First-principles data

AlSc3N4 (space group No. 215) | LAK | volume: 14 Å³/atom
VWCN (space group R3m) | PBE | volume: 10 Å³/atom
In2AgN (space group No. 123), at the lattice parameters of AgLi2N | PBEsol | density of states at the Fermi level: 0.419 states/eV per atom | mean Fermi velocity: 6.004 10⁵ m/s
NiGdErSb2 (space group No. 186) | PBE+U | lattice constant a: 4.426 Å | lattice constant c: 14.35 Å
cubic CuRbF3, at the lattice parameters of RbMnF3 | LDA | density of states within about 0.4 eV of the Fermi level: 0.364 states/eV per atom
B4SbP3 (space group P-43m), +1% biaxial strain in the (110) plane | PBE | volume: 13 Å³/atom
VZrSiGe (space group No. 25) | revTPSS | calculated band gap: 0.0 eV
AlNiF5 (space group No. 12) | PBEsol | largest spin moment on one atom: 1.699 μB
Ga8ScCa (space group No. 12) | optB88-vdW (remark: doubtful) | density of states within about 0.2 eV of the Fermi level: 0.409 states/eV per atom
GaInZnTe4 (space group No. 5) | HSE06@PBE | calculated band gap: 1.6 eV
MoWSeTe3 (space group No. 156) | GW (G₀W₀@PBEsol) | calculated band gap: 1.0 eV
zinc blende ZnSe (space group No. 216), -3% biaxial strain parallel to (001) | GW (G₀W₀@PBE) | calculated band gap: 2.4 eV [measured: unstrained ZnSe (F-43m): band gap = 2.7 eV (bulk)]
Ge2BiSc3Te8 (space group No. 6) | PET-OMAD-S (machine-learned potential) | volume: 31 Å³/atom
ZrNF (space group No. 216), +1% [001] uniaxial strain, lateral dimensions fixed | PBEsol (remark: without LO-TO splitting) | highest zone-center phonon: 518 cm-1
InAlP2 (space group P-4m2), +1% biaxial strain in the (001) plane | GFN1-xTB (tight binding) | volume: 24 Å³/atom
C (space group No. 227), +2% biaxial strain parallel to (001) | HSE06@PBE | calculated band gap: 4.5 eV [measured: unstrained C (diamond, Fd-3m): band gap = 5.3 eV (300 K)]
ZnTe (space group No. 186), +1% biaxial strain parallel to (0001) | PET-MAD-S 1.6+D3(BJ) (machine-learned potential) | volume: 28 Å³/atom [measured: unstrained ZnTe (F-43m): volume = 28.08 Å³/atom (diffraction)]
TiZr2HfO8 (space group No. 8), -0.75% biaxial strain parallel to (010) | PBEsol | volume: 13 Å³/atom
TiMnO3-II, under 2.5 GPa | r²SCAN (remark: doubtful) | hole mass (harmonic mean over directions): 4.452 m_e
Al2Ga4P3As3 (space group No. 115) | r²SCAN | calculated smallest direct gap: 1.646 eV
Si2N2O (space group No. 36), +0.5% biaxial strain parallel to (001) | revPBE+D3(BJ) | calculated band gap: 5.4 eV
SbNbC2, two-dimensional structure | PBEsol (remark: doubtful) | ionization potential: 5.9 eV
Ti3W3C5 (space group Cm) | PBEsol | formation energy: -0.6 eV/atom
CdI2-type HfS2, -1% biaxial strain parallel to (0001) | PBE+D3(BJ) (remark: without LO-TO splitting) | highest zone-center phonon: 339 cm-1 [measured: unstrained HfS2 (1T, P-3m1): highest zone-centre phonon = 340.2 cm⁻¹ (300 K, Raman scattering)]